{"compound": "TaNb", "space_group": "R-3m, no. 166", "method": "MACE-MPA-0 (machine-learned potential)", "energy of formation [eV per atom]": 0.2}
{"compound": "Mn2RuSn", "space_group": "F-43m", "method": "PBEsol+DMFT", "calculated band gap [eV]": 0.0}
{"compound": "Hf2AlN MAX phase", "space_group": "P63/mmc, no. 194", "method": "r2SCAN", "volume [Å³ per atom]": 16}
{"compound": "ilmenite MgTiO3", "lab value": "longitudinal speed of sound = 8.38 km/s (ilmenite structure, polycrystal), transverse speed of sound = 4.49 km/s (ilmenite structure, polycrystal), Debye temperature = 687 K (from elastic constants, from the density and sound velocities measured by Liebermann)", "method": "PBEsol", "elastic constant C44 [GPa]": 80.42, "Poisson's ratio (Hill average)": 0.281, "longitudinal speed of sound in a polycrystal [km/s]": 8.637, "transverse speed of sound in a polycrystal [km/s]": 4.770, "elastic Debye temperature [K]": 729.5}
{"compound": "TlTaF6", "space_group": "Fm-3m, no. 225", "method": "PBEsol", "energy of formation [eV per atom]": -3.0}
{"compound": "InGa5P4As2", "space_group": "Cm, no. 8", "system": "neutral Ga vacancy (site 3 of 5), calculated in a cell of 36 atoms", "method": "r²SCANh", "remark": "doubtful: the moment doesn't fit the electron count, so bands are partly filled on this k-mesh", "calculated widest gap near the Fermi level [eV]": 1.104, "calculated gap between filled and empty levels [eV]": 0.000, "net spin moment of the cell [μB]": 1.5, "largest spin moment on one atom [μB]": 0.366}
{"compound": "BaCoSeSO8", "space_group": "Cm", "method": "r2SCAN", "density [g/cm³]": 4.200, "mean distance to the nearest neighbour [Å]": 1.695, "lattice constant b [Å]": 5.398, "mean distance from S to its 4 nearest neighbours [Å]": 1.479, "mean distance from Se to its 4 nearest neighbours [Å]": 1.657}
{"compound": "CdHg4STe4", "space_group": "Imm2, no. 44", "method": "Stillinger-Weber (force field)", "bulk modulus [GPa]": 46}
{"compound": "BaPdSn3", "space_group": "I4mm, no. 107", "system": "(100)-oriented surface, t_film = 7.3 Å", "method": "vdW-DF-cx", "calculated band gap [eV]": 0.0}
{"compound": "TaFeB4", "space_group": "P6/mmm", "method": "r²SCAN+rVV10", "remark": "doubtful: the cells may be in different spin or electronic states, so their differences needn't come from the stated change", "density of states within about 0.2 eV of the Fermi level [states/eV per atom]": 0.319}
{"compound": "V5MnSi2", "space_group": "P-4m2, no. 115", "system": "Si-site Ni, site fraction 1/8", "method": "HSE06", "substitution energy [eV]": 2.8}
{"compound": "Hf4AuGeN2", "space_group": "P-6m2", "system": "As substituting for Au, 1 in 4", "method": "PBEsol", "density of states within about 0.4 eV of the Fermi level [states/eV per atom]": 0.388}